Q: What does MACE-MPA-0+D3(BJ) (machine-learned potential) give for rhombohedral Sb2Se3 (remark: without LO-TO splitting)?
A: The highest-frequency Γ mode without LO–TO splitting is 207 1/cm.
In the lab, Sb2Se3 (orthorhombic Pbnm, Pnma) shows a highest zone-centre phonon of 213.3 cm⁻¹ (single crystal, Raman spectroscopy).

Q: What does PBE+D3(BJ) give for In3GaSe3S (P3m1) (+1.6% biaxial strain in the (0001) plane, other dimensions held) (remark: without LO-TO splitting)?
A: The highest-frequency Γ mode without LO–TO splitting is 266 1/cm.

Task: estimate the EAM (force field) result for L12 Au3Ni (at 8 gigapascals) (remark: without LO-TO splitting).
Answer: highest-frequency Γ mode without LO–TO splitting 174 1/cm

Task: estimate the DFT (LDA) result for GaP (gallium phosphide) (F-43m) (cell parameters taken from GaAs) (remark: without LO-TO splitting).
Answer: highest-frequency Γ mode without LO–TO splitting 317 1/cm
When unstrained GaP (F-43m) is measured, the highest zone-centre phonon is 366 cm⁻¹ (300 K, infrared reflectivity).